DFT results

## SiGe (P-6m2), (0001) in-plane biaxial strain of +0.8%
GW (G₀W₀@PBE) results
calculated smallest direct gap: 0.952 eV

## LiAgClBr (P4/mmm)
PBE results
calculated smallest direct gap: 3.183 eV

## pyrochlore-type lanthanum zirconium oxide
PBEsol results
calculated smallest direct gap: 3.862 eV

## 3C-aluminium nitride
HSE06 results
calculated smallest direct gap: 5.285 eV
observed: AlN (F-43m): smallest direct gap = 5.93 eV (film, spectroscopic ellipsometry)

## Zr<sub>3</sub>HfO<sub>8</sub> (Pmmm), at 9 GPa
GW (G₀W₀@PBE) results
calculated smallest direct gap: 4.938 eV

## trigonal elemental selenium (P3<sub>2</sub>21)
GW (G₀W₀@LDA) results
calculated smallest direct gap: 1.806 eV
observed: smallest direct gap = 1.95 eV (at an unstated temperature)

## SnHfS<sub>2</sub>Se<sub>2</sub> (P3m1), (0001) in-plane biaxial strain of -1.5%
HSE06@PBE results
calculated smallest direct gap: 1.966 eV

## Sn<sub>2</sub>HfS<sub>5</sub>Se, free-standing 2D crystal
WC results
calculated smallest direct gap: 0.916 eV